Simulation summary

## Cr3B4 in Immm, -1% biaxial strain in the (001) plane
PET-MAD-S 1.6 (machine-learned potential) results
average volume per atom: 8 Å³ per atom
experimental value: unstrained Cr3B4 (Immm): volume 8.20 Å³/atom (diffraction)

## B2 ruthenium monosilicide, +2% isotropic strain within the (001) plane
PET-OMat-S (machine-learned potential) results
average volume per atom: 13 Å³ per atom

## RuGe in Pm-3m
LDA results
bulk modulus B: 250 GPa

## ordered In0.25Ga0.75N in Pc
vdW-DF-cx results
mh* (harmonic average over directions): 0.296 m0